Computed values

| compound | symmetry | case | theory | remark | result | measured |
|---|---|---|---|---|---|---|
| W5Mo3 | P2 | at 16 GPa | PBE | - | density of states within about 0.2 eV of the Fermi energy 0.498 states/eV per atom | - |
| Ba5V2BiO10 | Cm | - | r²SCAN | - | net magnetic moment μ 0.2 μ_B/atom | - |
| MgO | - | - | PBE | without LO-TO splitting | highest phonon wavenumber at q = 0 (without LO–TO splitting) 366 cm-1 | highest zone-centre phonon = 396.5 cm⁻¹ (rocksalt, single crystal, 295 K, infrared reflectance) |
| monoclinic Li3Co2SbO6 | - | - | MACE-MPA-0 (machine-learned potential) | - | V/N 10 A^3/atom | - |
| Ga5AlN6 | P31m, trigonal | -2% uniaxial strain along [11-20] | PBE | - | lattice parameter along the a axis 5.547 Å; c-axis length 5.226 Å; ρ 5.556 g/cc; mean nearest-neighbour (NN) spacing 1.929 Å; shortest center-to-vertex distance in the Al coordination polyhedron 1.890 Å; longest Al–neighbour distance in the first coordination sphere 1.906 Å | - |
| MgZnCl4 | P-4m2, tetragonal | - | PET-MAD-S 1.6+D3(BJ) (machine-learned potential) | - | V/N 25 A^3/atom | - |
| Sb2PI | P3m1, trigonal | - | r2SCAN+D3(BJ) | - | V/N 28 A^3/atom | - |
| Zn4SSe2Te | Ama2 | - | PBE | - | conduction-band effective mass 0.10 m₀ | - |
| CuAu-ordered Ga2AsSb | - | +1.2% biaxial strain in the (001) plane | r²SCAN | - | lattice parameter along the a axis 4.225 Å; c-axis length 5.842 Å; ρ 5.352 g/cc; mean nearest-neighbour (NN) spacing 2.541 Å; shortest center-to-vertex distance in the Ga coordination polyhedron 2.513 Å; longest Ga–neighbour distance in the first coordination sphere 2.626 Å | - |
| Ga2TeSe | R3m, rhombohedral | -1.2% biaxial strain in the (0001) plane | PET-OMAD-S+D3(BJ) (machine-learned potential) | - | min. optical phonon freq. at Γ (imag. as negative) 41.34 cm-1 | - |
| ZrRu3C | Pm-3m, cubic | - | PBE+rVV10L | - | V/N 14 A^3/atom | - |
| Ru3IrO8 | C2/m, monoclinic | +0.75% biaxial strain in the (001) plane | PBEsol | - | density of states within about 0.4 eV of the Fermi energy 0.542 states/eV per atom; strain energy Es 1.150 meV per atom; average in-plane stress (tensile positive) 2.422 GPa | - |